Within r²SCAN+rVV10, rhombohedral Cu2Cd3P10 (R3m) is found to have a volume per atom of 19.1 A^3/atom. orthorhombic Sr3Pd4Sb4 (Immm) was studied in r²SCAN+rVV10, where its volume per atom equals 25.2 A^3/atom. Within r²SCAN, tetragonal HfPt8 (I4/mmm) is found to have a volume per atom of 15.6 A^3/atom. tetragonal Ca3Al2O6 (I4/mmm) was studied in r²SCAN, where its volume per atom equals 11.4 A^3/atom. As measured, Ca3Al2O6 (Pm-3m) has a volume of 13.43 Å³/atom (diffraction). Na2Mg5InSn2 (I4/mmm) was studied in r²SCAN, where its volume per atom equals 25.8 A^3/atom. Within r²SCAN+rVV10, monoclinic La3Pd4Ga7 (C2/m) is found to have a volume per atom of 19.4 A^3/atom. antiperovskite Mn3SnN (Pm-3m) was studied in r²SCAN, where its volume per atom equals 13.9 A^3/atom. Within r²SCAN+rVV10, CaZn2N2 (P-3m1) is found to have a volume per atom of 12.1 A^3/atom. Within r²SCAN+rVV10, orthorhombic VWSe4 (Pmmn) is found to have a volume per atom of 20.6 A^3/atom. rhombohedral Ti2SbTe2 (R-3m) was studied in r²SCAN+D4, where its volume per atom equals 25.5 A^3/atom. triclinic Ba8Ge7O21(SO3) (P1) was studied in HSE, where its volume per atom equals 17.3 A^3/atom. RhBiSb (P21/c) was studied in r²SCAN, where its volume per atom equals 23.5 A^3/atom.